First-principles data

crystal, symmetry, system, theory, V/N [Å³ per atom], lab value
Li2O, Fm-3m, at 8 GPa, PET-MAD-S 1.6 (machine-learned potential), 7.4, Li2O (Fm-3m) at ambient pressure: volume 8.18 Å³/atom (diffraction)
NbWMoS₆, "Cm, no. 8", -, PBE+D3(BJ), 17.5, -
GaAl, "Cm, no. 8", -, SevenNet-0 (machine-learned potential), 17.4, -
Pt₂GePb, "Pmn2₁, no. 31", -, DFT-PBE, 19.5, -
CdI2-type stannic selenide, -, "(0001) biaxial strain, ε = +3%", PBE+D3(BJ), 26.0, unstrained SnSe2 (P-3m1): volume 25.64 Å³/atom (diffraction)
SrCaO₂, "P4/mmm, no. 123", -, rigid-ion Morse (force field), 15.3, -
MnZn₄S₅, "P3m1, no. 156", "(112̄0) biaxial strain, ε = -1.6%", DFT-PBE, 20.3, -
Ga₄TeSe₂S, "P3m1, no. 156", -, PET-MAD-S 1.6+D3(BJ) (machine-learned potential), 25.0, -
W₂HfCN₂, "I4/mmm, no. 139", -, MACE-MPA-0 (machine-learned potential), 10.8, -
TaIrCoAl, "P4mm, no. 99", -, SevenNet-0 (machine-learned potential), 13.7, -
In₃P₂As, "Pmm2, no. 25", "(001) biaxial strain, ε = +2%", GFN1-xTB (tight binding), 27.4, -
Al2B2N3P, P3m1, -, PBE+D3(BJ), 11.3, -
HfZrGe₂O₈, "Cm, no. 8", -, DFT-PBE, 12.6, -
dipotassium trisulfide, "Cmc2₁, no. 36", -, r²SCAN+D3(BJ)-ATM, 26.5, volume 27.08 Å³/atom (diffraction)
Cu₂PBr, "P6̄m2, no. 187", pressure: 6 GPa, PBE+D3(BJ), 18.1, -
HgV₂P₄O₁₄, "P1̄, no. 2", -, PBE+U, 13.1, volume 12.29 Å³/atom (diffraction)
thorium diantimonide, "P4/nmm, no. 129", -, DFT-PBEsol, 28.6, volume 28.97 Å³/atom (diffraction)
SnSiC₂, "P6₃mc, no. 186", "P3m1-ordered, unlike-pair fraction 50%", PET-OMAD-S+D3(BJ) (machine-learned potential), 12.8, -
MgBe2N2, P-3m1, -, DFT-PBEsol, 7.6, volume 7.70 Å³/atom (diffraction)
GeSi₅N₈, "Pm, no. 6", +1.5% [010] uniaxial strain, DFT-PBE, 11.0, -
La₂ScFeO₆, "P4/mmm, no. 123", -, DFT (LDA), 11.7, -
Hf₂ZrTiS₂Se₆, "Cm, no. 8", "(100) biaxial strain, ε = -0.75%", r²SCAN+D3(BJ), 23.5, -
AgCu₂Al₂, "R3m, no. 160", -, DFT-PBEsol, 14.1, -
Ga₂AlP₂As, "P3m1, no. 156", +2% [11̄00] uniaxial strain, GFN1-xTB (tight binding), 22.5, -
SnWO₅, "Pmn2₁, no. 31", -, SevenNet-0 (machine-learned potential), 14.6, -
CaCo₄O₈, "R3̄m, no. 166", -1% [0001] uniaxial strain, PET-OMat-S (machine-learned potential), 11.6, -
IrNi₃Si₈, "P4/mmm, no. 123", -, DFT-PBEsol, 13.5, -
HfMoO5, Cm, Cm order with 71% unlike pairs, DFT-r2SCAN, 14.3, -
HfWO₅, "I4mm, no. 107", -, revPBE, 19.9, -
Cu2NiSn, Amm2, +2% biaxial strain in the (001) plane, DFT-PBEsol, 13.5, unstrained Cu2NiSn (Fm-3m): volume 13.26 Å³/atom (diffraction)
MgGe₃O₇, "C2, no. 5", -, MACE-MPA-0+D3(BJ) (machine-learned potential), 11.3, -
AuPAsBr, R3m, -, PET-OMAD-S+D3(BJ) (machine-learned potential), 22.6, -